DFT results

formula & space group & system & theory & remark & result & experiment \\
\hline
monoclinic Cu6 Ni1(100) & C2/m & d$_{slab}$ = 12.6 Å & GGA-PBE & - & WF 4.61 eV & - \\
Pb2SeSO6 & Pm & - & LDA & - & mean atomic volume 14.3 Å3/atom & - \\
orthorhombic ordered In$_{0.5}$Ga$_{0.5}$S & Pmn2$_{1}$ & neutral sulfur vacancy (V$_{\mathrm{S}}$) (next to 1 Ga and 2 In), 32-atom supercell, elemental reference states & r²SCAN & doubtful: it includes the strain energy of another functional's geometry & formation energy E$_{f}$ 2.44 eV & - \\
MgAl2O4 & Imma & neutral Mg vacancy, 28-atom cell & GGA-PBEsol & doubtful & cell spin magnetic moment 1.998 μ_B & - \\
orthorhombic ordered CdS$_{0.8}$Se$_{0.2}$(100) & Imm2 & d$_{slab}$ = 8.3 Å & GGA-PBEsol & - & VBM depth below vacuum 5.94 eV & - \\
zinc-blende GaAs & F-43m & - & SCAN & doubtful: it includes the strain energy of another functional's geometry & heat of formation -0.38 eV/atom & formation enthalpy -71 kJ/mol (298 K) \\
orthorhombic Cr2 Ge6 Mo1(001) & C222 & d$_{slab}$ = 6.7 Å & GGA-PBE & doubtful & WF 4.45 eV & - \\
Sb1 Sc1 Se1 Te2 & - & 2D sheet & rSCAN & doubtful & electron affinity χ 5.11 eV & - \\
tetragonal rutile vanadium dioxide(100) & - & d$_{slab}$ = 9.1 Å & MACE-MPA-0 (machine-learned potential) & - & surface energy 0.78 J/m^2 & - \\
trigonal Ga1 N3 Sc2 & P$\bar{3}$m1 & - & GGA-PBE & - & cell parameter a 3.161 Å; c 7.588 Å; volumetric mass density 5.100 g cm⁻³; ⟨d$_{NN}$⟩ 2.210 Å; average distance between Ga and its 6 nearest neighbours 2.183 Å & - \\
trigonal Ta1 W2(10$\bar{1}$0) & P$\bar{3}$m1 & d$_{slab}$ = 3.9 Å & r²SCAN & - & WF 4.41 eV & - \\
Hf$_{2}$CSn MAX phase & - & neutral tin vacancy (V$_{\mathrm{Sn}}$), 32-atom supercell, elemental reference states & LAK & doubtful: it includes the strain energy of another functional's geometry & formation energy E$_{f}$ 1.66 eV & - \\
monoclinic Ga2 Ge1 O7 Si1(010) & Cm & d$_{slab}$ = 4.1 Å & PBE+D3(BJ) & - & electron affinity χ 5.52 eV & - \\
CrB-type YGe & Cmcm & (001) surface, 11.9 Å film & GGA-PBE & - & ⟨d$_{NN}$⟩ 2.800 Å; film thickness (nucleus to nucleus) 10.17 Å; minimum interatomic distance 2.579 Å & - \\
rhombohedral Ge1 Sb2 Se2 Te2 & R3m & 2D sheet, 2-layer & PW91 & doubtful & VBM depth below vacuum 5.64 eV & - \\
orthorhombic tin monoxide (SnO) & Pmn2$_{1}$ & 2D sheet, 2-layer & PBE0@PBE & - & calculated band gap 3.55 eV & SnO (P4/nmm): optical gap 4.2 eV (nanostructure, 1 layer, electron energy-loss onset) \\
gallium phosphide (GaP) & - & (110) surface, d$_{slab}$ = 3.9 Å & GGA-PBEsol & - & ⟨d$_{NN}$⟩ 2.282 Å; film thickness (nucleus to nucleus) 2.333 Å; minimum interatomic distance 2.282 Å & - \\
tetragonal ordered Cd$_{0.5}$Mg$_{0.375}$Zn$_{0.125}$Te & I$\bar{4}$m2 & - & GGA-PBEsol & - & heat of formation -0.54 eV/atom & - \\
monoclinic Pd1 Si2 Ti1 & P2$_{1}$/m & - & GGA-PBEsol & - & density of states within about 0.2 eV of the Fermi energy 0.359 states/eV per atom & - \\
trigonal Cs1 F6 Ti1 Tl1 & P3m1 & - & GGA-PBEsol & - & maximum zone-centre vibrational frequency of the computational cell 579.7 1/cm; G$_{VRH}$ 7.87 GPa; Hill-averaged Young's modulus 19.15 GPa & - \\
rhombohedral Bi2 Ge1 Te4 & R$\bar{3}$m & 2D sheet, number of layers: 1 & rVV10 & - & electron affinity χ 4.40 eV & - \\
orthorhombic Fe2 Ni1 Pt1(110) & Pmmm & d$_{slab}$ = 8.6 Å & GGA-PBE & - & surface energy 1.88 J/m^2 & - \\
hexagonal Al1 N3 Sr3(0001) & P6$_{3}$/m & d$_{slab}$ = 13.3 Å & GGA-PBE & doubtful: it includes the strain energy of another functional's geometry & surface energy 0.49 J/m^2 & - \\
trigonal Ge2 Sb1 Sc1 Te5 & P3m1 & bismuth at the tellurium position (Bi$_{\mathrm{Te}}$) (next to 3 Ge and 3 Sc), 1/20 substitution & rev-vdW-DF2 & - & cell parameter a 4.204 Å; c 17.14 Å; ⟨d⟩ from the doped site to its 6 NNs 3.023 Å; atomic volume change ΔΩ/Ω$_{0}$ 0.001 % & - \\
β-Sn3N4 & P63/m & (0001) surface, 8.7 Å film & GGA-PBE & - & surface energy 1.52 J/m^2 & - \\
trigonal C1 Hf2 N2 Zr1 & P3m1 & - & GGA-PBE & - & density of states within about 0.4 eV of the Fermi energy 0.274 states/eV per atom & - \\
Nb2 Pd1 S3 Se3 & - & neutral niobium vacancy (V$_{\mathrm{Nb}}$) (next to 4 S and 3 Se) in a sheet, 27-atom supercell, elemental reference states & r²SCAN & - & formation energy E$_{f}$ 5.93 eV & - \\
tetrataenite (NiFe) & - & (101) surface, d$_{slab}$ = 12.1 Å & GGA-PBE & - & WF 4.75 eV & - \\
cubic BaZrO3 & Pm-3m & neutral Zr vacancy, 40-atom cell & PW91 & doubtful: the moment doesn't fit the electron count, so bands are partly filled on this k-mesh & cell spin magnetic moment 2.994 μ_B; largest local spin magnetic moment μ$_{spin}$ 0.375 μ_B & - \\
monoclinic Ge2 N4 Si1(010) & P2$_{1}$/m & d$_{slab}$ = 4.6 Å & SevenNet-l3i5 (machine-learned potential) & - & surface energy 2.25 J/m^2 & - \\
orthorhombic B2 Nb1 Ti1(010) & Amm2 & d$_{slab}$ = 6.5 Å & r²SCAN+rVV10+SOC & - & WF 4.03 eV & - \\
Mn2CoNi & P4/mmm & (110) surface, 8.1 Å film & LDA & - & magnetic moment 1.99 μ_B/atom & - \\